Computed values

r²SCAN predicts that Cu$_{2}$Pd$_{2}$H (P4/mmm, #123) has a net spin moment of 0.00 μB per atom.

r²SCAN gives Zr3NbN4 (R-3m) a net spin moment of 0.00 μB per atom.

r²SCAN predicts that K$_{2}$NbO$_{4}$H (P2$_{1}$, #4) has a formation enthalpy of -2.30 eV/atom.

r2SCAN+rVV10 gives CrBaTe$_{2}$ (Cmcm, #63) a crystal density of 5.09 g/cm3 and an E$_{coh}$ per atom of 3.84 eV/atom.

r2SCAN+rVV10 gives tetradymite-type Hf$_{2}$PTe$_{2}$ a net spin moment of 0.00 μB per atom.

As measured, CdS (F-43m) has a volume of 24.81 Å³/atom (diffraction). HSE06+D3 gives CdS (R3m) a mean atomic volume of 23.9 Å^3/atom.

r²SCAN gives CuTaO3 (R-3c) a crystal density of 8.83 g/cm3, a decomposition energy ΔE$_{d}$ (compound minus competing phases) of 82 meV/atom and an E$_{coh}$ per atom of 6.31 eV/atom.

In experiments on ZnLiN (F-43m), the band gap is 1.98 eV (photoacoustic spectroscopy). GW (G₀W₀@r2SCAN) gives ZnLiN (P6$_{3}$mc, #186) (start: r²SCAN) a theoretical bandgap of 1.41 eV.

isotropic Eliashberg theory in PBEsol gives Hf2Nb5Ag (P4/mmm) a superconducting critical temperature T$_{c}$ from the isotropic Eliashberg equations of 6.9 K.

PBE, for the best-conducting or the mean polarisation predicts that YSeS (P4/nmm, #129) (wavelength: 633, thickness: 10) has a first plasmon energy E$_{p}$ (best-conducting or mean polarisation) of 2.35 eV.

r²SCAN predicts that PdMgSr (Pnma, #62) has a net spin moment of 0.00 μB per atom.

r²SCAN gives TlHClF (Ima2) an ε(0) of 13.6.